{"formula": "rutile tin(IV) oxide", "case": "+3.6% [001] uniaxial strain", "xc": "LDA", "elastic strain energy [meV atom⁻¹]": 13.79, "uniaxial stress (tension positive) [GPa]": 10.29}
{"formula": "WRu3", "sg": "Pm-3m", "xc": "HSE03", "V/N [Å³ per atom]": 13.9}
{"formula": "cubic ScRuRhGa", "sg": "F-43m", "xc": "PET-OMat-S (machine-learned potential)", "heat of formation [eV/atom]": -0.69}
{"formula": "tetragonal Rb5KO2Te", "sg": "P4/mmm", "xc": "PBEsol", "remark": "without LO-TO splitting", "highest Γ-point phonon frequency [cm⁻¹]": 290}
{"formula": "In5NAs4", "sg": "R3m", "xc": "BEEF-vdW", "heat of formation [eV/atom]": -0.02}
{"formula": "rhombohedral MgCdCa2O4", "sg": "R3m", "xc": "HSE06", "theoretical E_gap [eV]": 2.95}
{"formula": "hexagonal Sc4SnN2S", "sg": "P-6m2", "xc": "PBEsol", "wavenumber of the lowest-lying optical phonon at the Brillouin zone centre (negative if imaginary) [cm⁻¹]": 78.83, "300 K lattice-scattering resistivity in the basal plane [micro-ohm cm]": 13.32, "c-axis electron-phonon resistivity at 300 K [micro-ohm cm]": 169.8, "e-ph coupling constant": 0.232, "mean free path of electrons at 300 K [nm]": 9.726}
{"formula": "rhombohedral CdGa4P4Se", "sg": "R3m", "case": "-0.5% [0001] uniaxial strain", "xc": "SCAN+rVV10", "theoretical E_gap [eV]": 1.54}
{"formula": "Cs2Mg2PSb", "sg": "P4mm", "xc": "TASK", "hole effective mass mh* harmonically averaged over directions [m0]": 0.768}
{"formula": "cubic Pt3Al", "sg": "Fm-3m", "xc": "PET-OMat-S (machine-learned potential)", "V/N [Å³ per atom]": 15.4}
{"formula": "orthorhombic indium monochloride", "sg": "Cmcm", "xc": "rev-vdW-DF2", "remark": "without LO-TO splitting", "highest Γ-point phonon frequency [cm⁻¹]": 124}
{"formula": "cubic AlB3N4", "sg": "P-43m", "xc": "DD-RSH-CAM", "theoretical E_gap [eV]": 5.83}
{"formula": "monoclinic Sr2SnF8", "sg": "C2/m", "xc": "PBEsol", "θD from elastic constants [K]": 295.5}
{"formula": "trigonal HfSiCSn", "sg": "P3m1", "xc": "RPA@r²SCAN", "heat of formation [eV/atom]": 0.51}
{"formula": "BaPd2Cu3", "sg": "P6/mmm", "xc": "PBEsol", "V/N [Å³ per atom]": 17.1}
{"formula": "Nb2Mo4IrGa", "sg": "Pm", "xc": "PBEsol", "remark": "doubtful", "e-ph coupling constant": 1.085, "mean free path of electrons at 300 K [nm]": 1.089}
{"formula": "tetragonal SrMg5N2Sb2", "sg": "I4/mmm", "xc": "HSE06", "remark": "doubtful: it includes the strain energy of another functional's geometry", "heat of formation [eV/atom]": -0.68}
{"formula": "hcp elemental lithium", "xc": "PBEsol", "V/N [Å³ per atom]": 20.1, "measured": "volume = 21.34 Å³/atom (78 K, diffraction)"}
{"formula": "rhombohedral NiCr2SnO6", "sg": "R3", "xc": "rigid-ion Morse (force field)", "C44 [GPa]": 103.5, "νH": 0.290, "longitudinal sound velocity vl (polycrystalline) [km/s]": 7.527, "transverse sound velocity vt of the polycrystalline aggregate [km/s]": 4.093, "θD from elastic constants [K]": 621.2}
{"formula": "tetragonal Mg2ScPd3", "sg": "P4/mmm", "case": "+3% [110] uniaxial strain", "xc": "rev-vdW-DF2", "V/N [Å³ per atom]": 17.0}
{"formula": "rhombohedral ordered Cd0.25Zn0.75Se", "sg": "R3m", "case": "external pressure of 3 GPa", "xc": "PET-OMAD-S (machine-learned potential)", "wavenumber of the lowest-lying optical phonon at the Brillouin zone centre (negative if imaginary) [cm⁻¹]": 29.90}
{"formula": "NbTiZnIn", "sg": "P4mm", "xc": "HSE06", "θD from elastic constants [K]": 376.3}
{"formula": "hexagonal NbPt3", "sg": "P6_3/mmc", "xc": "PET-OMat-S (machine-learned potential)", "heat of formation [eV/atom]": -0.64}
{"formula": "delta-TaNO", "case": "(001) in-plane biaxial strain of -4.5%", "xc": "PBEsol", "wavenumber of the lowest-lying optical phonon at the Brillouin zone centre (negative if imaginary) [cm⁻¹]": 74.32}
{"formula": "InBi3Sb4O12", "sg": "P1", "xc": "r2SCAN", "remark": "doubtful: the cell and its end members may not have kept one structure", "alloy formation enthalpy from the Pna21 parent compounds BiSbO3 and InSbO3 [meV atom⁻¹]": 14.96}
{"formula": "tetragonal BaMgAsF", "sg": "P4/nmm", "xc": "r2SCAN", "remark": "without LO-TO splitting", "highest Γ-point phonon frequency [cm⁻¹]": 321}
{"formula": "Pd4Zn2InSn", "sg": "P4/mmm", "xc": "PBEsol", "theoretical E_gap [eV]": 0.00}
{"formula": "MoSe2", "sg": "Pa-3", "xc": "BEEF-vdW", "V/N [Å³ per atom]": 21.3}
{"formula": "Zr2CuZn6", "sg": "P6/mmm", "case": "on the lattice of Zr2AgZn6", "xc": "PBEsol", "theoretical E_gap [eV]": 0.00}
{"formula": "rhombohedral CuCNTe", "sg": "R3m", "xc": "HSEsol", "theoretical Eg^dir [eV]": 2.507}
{"formula": "hexagonal ScZrNi4Ga2", "sg": "P-6m2", "xc": "HSE06", "V/N [Å³ per atom]": 14.4}
{"formula": "LiNbOsPb", "sg": "F-43m", "xc": "r2SCAN", "hole effective mass mh* harmonically averaged over directions [m0]": 0.476}